PbZnSeTe in P3m1 by mBJ → average electron effective mass 0.47 m₀
Cd2ZnF6 in Immm, external pressure of 6 GPa by rev-vdW-DF2 → a-axis length 3.725 Å, lattice parameter b 5.246 Å, lattice parameter c 10.94 Å, density ρ 6.276 g/cm³, average nearest-neighbor distance ⟨dNN⟩ 2.197 Å, d_min(F–first shell) 2.151 Å
ZnSiN2 in R3m by SevenNet-0 (machine-learned potential) → bulk modulus K 177 GPa
Co2AgCu in P2/m by DFT-PBEsol → calculated VBM–CBM gap 0.00 eV
LiCaAlAs2 in Pmmm by DFT-PBE → electronic density of states near the Fermi level (within about 0.2 eV) 0.457 states/eV per atom
ordered TaW0.5Mo0.5C2 in Amm2, +1.5% isotropic strain within the (010) plane by DFT-r2SCAN → distance from carbon to the furthest atom in its first coordination sphere 2.309 Å, strain component in the direction normal to (010) -0.509 %
LT-TiPtGe, -0.8% isotropic strain within the (001) plane by DFT-PBEsol (remark: doubtful) → average electron effective mass 0.51 m₀
Ga2LuAlO6 in R3 by DFT-r2SCAN → calculated min. direct gap 4.073 eV
TiN by PBE+D3(BJ)-ATM → cell volume per atom 9.4 A^3/atom; vs observed: volume = 9.51 Å³/atom (diffraction)
CsCl in F-43m by MS2 → E − E_rocksalt 105.0 meV/atom
Ti2Al3C4 in P63/mmc by DFT-PBE → density ρ 3.813 g/cm³, average nearest-neighbor distance ⟨dNN⟩ 2.047 Å, a-axis length 3.255 Å, lattice parameter c 21.34 Å, ⟨dNN⟩ (Ti site, 6-fold coordination) 2.281 Å
TiHfCN in P4/mmm, -2% isotropic strain within the (001) plane by DFT-PBE → calculated VBM–CBM gap 0.00 eV
Ba2CrP2O9 in P21/m by DFT-r2SCAN → largest local magnetic moment (spin contribution) 2.210 μB
fluorite-type CoSi2 in Fm-3m, -1.6% biaxial strain in the (001) plane by DFT-PBEsol → cell volume per atom 12.4 A^3/atom; vs observed: unstrained CoSi2 (Fm-3m): volume = 12.87 Å³/atom (diffraction)
ordered In0.25Ga0.25Al0.5P in R3m, -2% isotropic strain within the (0001) plane by PET-OMAD-S (machine-learned potential) (remark: without LO-TO splitting) → highest optical phonon frequency at Γ 460 1/cm
CoCl2, 2D sheet, uniaxial ε = -1.5% along the shortest lattice translation by DFT-r2SCAN → IP 6.91 eV
ordered W0.25Mo0.75N in P-3m1 by PET-MAD-S 1.6 (machine-learned potential) → lowest zone-centre optic mode frequency (negative when imaginary) 96.32 1/cm
ordered Hf0.5Zr0.5GeO4 in I-4, ε_[110] = -0.5%, uniaxial by DFT-PBE → total energy per atom referenced to zero strain 0.253 meV/atom, uniaxial stress (tension positive) -1.318 GPa
NiPd in R-3m by PET-OMat-S (machine-learned potential) → cell volume per atom 13.3 A^3/atom
fluorite-type SrF2, -1.6% isotropic strain within the (110) plane by HSE06@PBE → calculated min. direct gap 9.239 eV
ZrO2 in Pca21, +1.6% uniaxial strain along [001], other dimensions held by MACE-MPA-0 (machine-learned potential) → total energy per atom referenced to zero strain 3.507 meV/atom, uniaxial stress (tension positive) 5.894 GPa
SrTiO3 in P4mm by DFT-PBEsol → calculated min. direct gap 2.334 eV; vs observed: SrTiO3 (cubic perovskite, Pm-3m): smallest direct gap = 3.77 eV (single crystal, 300 K, spectroscopic ellipsometry)
In3GaAl2N6 in Cm, ε_[100] = -1%, uniaxial by DFT-PBEsol → distance from nitrogen to the furthest atom in its first coordination sphere 2.176 Å, ⟨ε⊥⟩ 0.267 %
TiNbO4 in P21 by DFT-r2SCAN → magnetic moment 0.17 μ_B/atom
Ba2ZrSnO6 in Fm-3m, -1% isotropic strain within the (001) plane by DFT-PBE → total energy per atom referenced to zero strain 3.046 meV/atom, average in-plane stress (tensile positive) -3.116 GPa
cubic HfO2 by DFT-PBEsol → bulk modulus K 272 GPa; vs observed: HfO2 (PbCl2 type, Pnma): bulk modulus = 340 GPa
ordered SnS1.25Se0.75 in R3m by DFT-r2SCAN → formation energy from the elements -0.46 eV atom⁻¹
SnPtSe4, sheet, +2.4% uniaxial strain in its plane, at right angles to a shortest lattice vector, other dimensions held by PBE0@PBE → IP 6.43 eV
WHfS4 in P21/m, external pressure of 6 GPa by PBE+D3(BJ) → cell volume per atom 17.9 A^3/atom
LaCu2Si2 in I4/mmm, +4.5% axial strain along [110] at fixed cross-section by DFT-r2SCAN → average nearest-neighbor distance ⟨dNN⟩ 2.603 Å, d_min(La–first shell) 3.178 Å, distance from lanthanum to the furthest atom in its first coordination sphere 3.300 Å
FePtPdNi in Cmmm by DFT-PBE → cell volume per atom 13.7 A^3/atom
In4Al2P5Sb in Pm, -1.5% uniaxial strain along [001] by HSE06@PBE → calculated min. direct gap 1.061 eV